Simulation summary

formula  space group  case  method  result  measured
rubidium potassium manganese fluoride (RbK2Mn2F7)  #139  -  PBE+U  lattice parameter a 4.279 angstrom; lattice parameter c 21.99 angstrom  -
Hf2Zr2C3N  #160  +2% uniaxial strain parallel to [0001]  DFT-PBEsol  lattice parameter a 3.252 angstrom; lattice parameter c 32.57 angstrom; density 9.844 g cm⁻³; average nearest-neighbor distance 2.288 angstrom; smallest first-neighbour distance of zirconium 2.276 angstrom; largest Zr–ligand distance in the first coordination shell 2.358 angstrom  -
Sn2S3Se  #8  -  PBE+D3(BJ)  lattice parameter a 24.36 angstrom; b 3.705 angstrom; lattice parameter c 6.415 angstrom; density 4.906 g cm⁻³; average nearest-neighbor distance 2.608 angstrom  -
CdCr4O9  P4/n  -  PBE+U  lattice parameter a 8.477 angstrom; lattice parameter c 4.853 angstrom  -
InBSb2  #115  +3% uniaxial strain parallel to [001]  DFT (r2SCAN)  lattice parameter a 4.059 angstrom; lattice parameter c 6.377 angstrom; density 5.836 g cm⁻³; average nearest-neighbor distance 2.495 angstrom; smallest first-neighbour distance of boron 2.396 angstrom; largest B–ligand distance in the first coordination shell 2.396 angstrom  -
CdHgBr2I2  #115  +1% uniaxial strain parallel to [110]  PBE+D3(BJ)  lattice parameter a 4.323 angstrom; lattice parameter c 11.80 angstrom; density 5.475 g cm⁻³; average nearest-neighbor distance 2.742 angstrom; smallest first-neighbour distance of cadmium 2.804 angstrom; largest Cd–ligand distance in the first coordination shell 2.804 angstrom  -
barium cerium zirconium oxide (Ba2CeZrO6)  #123  -  DFT-PBEsol  lattice parameter a 6.096 angstrom; lattice parameter c 4.297 angstrom; density 6.260 g cm⁻³; average nearest-neighbor distance 2.295 angstrom  -
BaZnAsF  #129  -  DFT (r2SCAN)  lattice parameter a 4.235 angstrom; lattice parameter c 9.558 angstrom; density 5.747 g cm⁻³; average nearest-neighbor distance 2.607 angstrom; smallest first-neighbour distance of fluorine 2.631 angstrom; largest F–ligand distance in the first coordination shell 2.631 angstrom  a = 4.238, c = 9.528 Å (tetragonal ZrCuSiAs-type, 300 K, powder XRD)
Sb2Te3  Pnma  +3% biaxial strain in the (100) plane  PBE+D3(BJ)  lattice parameter a 12.12 angstrom; b 4.343 angstrom; lattice parameter c 12.38 angstrom; density 6.384 g cm⁻³; average nearest-neighbor distance 2.906 angstrom; smallest first-neighbour distance of tellurium 2.845 angstrom  unstrained Sb2Te3 (R-3m): density = 6.5 g/cm³ (300 K)
In4AsN3  #215  -  DFT-PBE  lattice parameter a 5.326 angstrom; density 6.335 g cm⁻³; average nearest-neighbor distance 2.279 angstrom; smallest first-neighbour distance of nitrogen 2.244 angstrom; largest N–ligand distance in the first coordination shell 2.244 angstrom  -
indium aluminum antimonide (In3AlSb4)  #38  -  DFT-PBE  lattice parameter a 4.618 angstrom; b 9.244 angstrom; lattice parameter c 13.06 angstrom; density 5.113 g cm⁻³; average nearest-neighbor distance 2.787 angstrom  -
platinum palladium nickel silicide (PtPdNi2Si4)  #6  (100) biaxial strain, ε = +2.4%  DFT-PBEsol  lattice parameter a 5.229 angstrom; b 3.513 angstrom; lattice parameter c 11.89 angstrom; density 8.075 g cm⁻³; average nearest-neighbor distance 2.346 angstrom; smallest first-neighbour distance of platinum 2.411 angstrom  -
magnesium cadmium zinc telluride (MgCd2Zn5Te8)  #156  -  DFT-PBE  lattice parameter a 4.450 angstrom; lattice parameter c 29.43 angstrom; density 5.254 g cm⁻³; average nearest-neighbor distance 2.709 angstrom  -
niobium chromium silicide (Nb4CrSi3)  #140  -  DFT-PBE  lattice parameter a 9.952 angstrom; lattice parameter c 4.941 angstrom  -
lithium bismuth indium telluride (LiBi8InTe14)  #10  -  PBE+D3(BJ)  lattice parameter a 7.532 angstrom; b 4.375 angstrom; lattice parameter c 23.47 angstrom; density 7.684 g cm⁻³; average nearest-neighbor distance 3.040 angstrom; cell angle beta (conventional cell) 90.01 °  -
ZrSiC2  #8  -3% uniaxial strain parallel to [001]  DFT-PBE  lattice parameter a 27.33 angstrom; b 3.272 angstrom; lattice parameter c 5.395 angstrom; density 4.933 g cm⁻³; average nearest-neighbor distance 1.983 angstrom; smallest first-neighbour distance of silicon 1.798 angstrom  -